BaSrZr2O6 (Amm2) | MACE-MPA-0 (machine-learned potential) | average volume per atom: 15.1 Å³ per atom
CsKHCl (P4mm), +1.2% uniaxial strain along [001] | DFT (LDA) (remark: doubtful) | directionally averaged hole effective mass (harmonic mean): 1.062 m_e
PbSi7C8 (P3m1), -0.75% uniaxial strain along [0001] | DFT-r2SCAN | calculated VBM–CBM gap: 0.37 eV
TaTiO₄ (No. 113), -1.5% (001) biaxial strain | SCAN | max. atomic spin moment ms: 0.831 μ_B
B2 AlRu (No. 221) | DFT-PBE | average volume per atom: 13.5 Å³ per atom; vs measured: volume 13.39 Å³/atom (diffraction)
BiIn₅ (No. 166) | PET-OMat-S (machine-learned potential) (remark: doubtful: it relaxed to a cell whose proportions differ from the given one's by over 8%) | incompressibility: 31 GPa
HgBaAsF (No. 129) | DFT-PBEsol | ΔHf: -1.75 eV per atom
Cs2NaInF6 (Fm-3m) | DFT-PBEsol | crystal density: 4.925 g/cm^3 | average nearest-neighbor distance: 2.330 Å | a-axis lattice constant: 8.871 Å | average In-site bond length (6 nearest neighbors): 2.097 Å; vs measured: density 4.87 g/cm³ (K2NaCrF6 type, X-ray density), a = 8.905 Å (diffraction)
ordered Si₀.₅Ge₀.₅ (No. 194) | WC | density of states within about 0.2 eV of the Fermi energy: 0.363 states/eV per atom | mean Fermi speed: 11.17 10⁵ m/s
TiZrPb₂O₆ (No. 25) | HSE03 | calculated direct band gap: 3.458 eV
zinc blende BP, -3% (111) biaxial strain | PET-OMAD-S (machine-learned potential) | average volume per atom: 11.0 Å³ per atom; vs measured: unstrained BP (F-43m): volume 11.68 Å³/atom (diffraction)
Ti₂ZrSr₃O₉ (No. 123) | PBEsol0 | calculated VBM–CBM gap: 3.96 eV
SnSTe (P3m1), at 2 GPa | r2SCAN+rVV10 | density of states within about 0.4 eV of the Fermi energy: 0.323 states/eV per atom
CrPS₄ (No. 12) | DFT (LDA) (remark: doubtful) | directionally averaged hole effective mass (harmonic mean): 1.031 m_e
Bi₂Ni (No. 12) | DFT-PBE | average volume per atom: 24.4 Å³ per atom
ordered GeS₀.₂₅Se₀.₇₅ (No. 6), uniaxial [100] strain of +3.6%, laterally clamped | DFT-r2SCAN (remark: doubtful: it includes the strain energy of another functional's geometry) | energy difference ΔE with respect to the unstrained lattice: 4.275 meV/atom
B₆N₅As (No. 155) | DFT (LDA) | calculated direct band gap: 1.523 eV
WReTe₄, ultrathin sheet | DFT (LDA) | density of states within about 0.2 eV of the Fermi energy: 0.326 states/eV per atom
ZnGeO₃ (No. 8) | DFT-PBE | crystal density: 5.393 g/cm^3 | average nearest-neighbor distance: 1.854 Å | a-axis lattice constant: 12.68 Å | unit-cell parameter b: 3.017 Å | c: 6.188 Å | β (conventional cell): 104.6 °
Mg2AsBr (R3m), at 6 GPa | GW (G0W0 from PBEsol) | calculated direct band gap: 0.978 eV
Cd2AsCl (P3m1), -2.4% biaxial strain in the (0001) plane | DFT-PBE | average volume per atom: 30.3 Å³ per atom
CdPbSe₂ (No. 8), lattice fixed to that of PbZnSe₂ | mBJ | electron effective mass: 0.33 m_e
AlCuNiMo (No. 47), +1% (001) biaxial strain | rSCAN | average volume per atom: 13.0 Å³ per atom
Nb2CN (R-3m), +1.6% uniaxial strain along [0001] | WC | density of states within about 0.2 eV of the Fermi energy: 0.314 states/eV per atom | mean Fermi speed: 7.198 10⁵ m/s
AlGaIn₂As₄ (No. 156) | PBE+D3(BJ) (remark: doubtful: it includes the strain energy of another functional's geometry) | ΔHf: -0.22 eV per atom
SnTiSe₄ (No. 74), -1.5% (001) biaxial strain | DFT-PBEsol | density of states within about 0.4 eV of the Fermi energy: 0.359 states/eV per atom | energy difference ΔE with respect to the unstrained lattice: 2.932 meV/atom | average in-plane stress (tensile positive): -1.210 GPa
CuTiS2 (P-3m1) | DFT-r2SCAN | density of states within about 0.2 eV of the Fermi energy: 0.632 states/eV per atom | mean Fermi speed: 3.288 10⁵ m/s
Ca₂OF₂ (No. 65), P = 3 GPa | GLLB-SC | electron effective mass: 0.69 m_e
Al₃CuPtIr (No. 99) | MACE-MPA-0 (machine-learned potential) | isotropic shear modulus μ (Hill approximation): 46.97 GPa | isotropic Young's modulus in the Voigt–Reuss–Hill (VRH) scheme: 129.9 GPa | elastic stiffness c11: 201.1 GPa | elastic stiffness c12: 169.1 GPa | elastic stiffness c13: 177.6 GPa | elastic stiffness c33: 223.9 GPa
Pb₂Si₃C₃Sn₂ (No. 160), lattice fixed to that of Ge₂Si₃C₃Sn₂ | rev-vdW-DF2 | average nearest-neighbor distance: 2.109 Å | mean first-shell distance ⟨R⟩ for the Pb site: 2.769 Å
Mg₂RbAsSe (No. 119), lattice fixed to that of RbCd₂AsSe | r2SCAN0 | calculated direct band gap: 2.308 eV
ReWO₆ (No. 123), uniaxially strained by +3% along [001] | DFT-PBEsol | a-axis lattice constant: 5.346 Å | c: 3.899 Å | crystal density: 6.945 g/cm^3 | average nearest-neighbor distance: 1.897 Å | longest O bond length in the first coordination shell: 1.949 Å | mean strain normal to the load axis: -0.201 %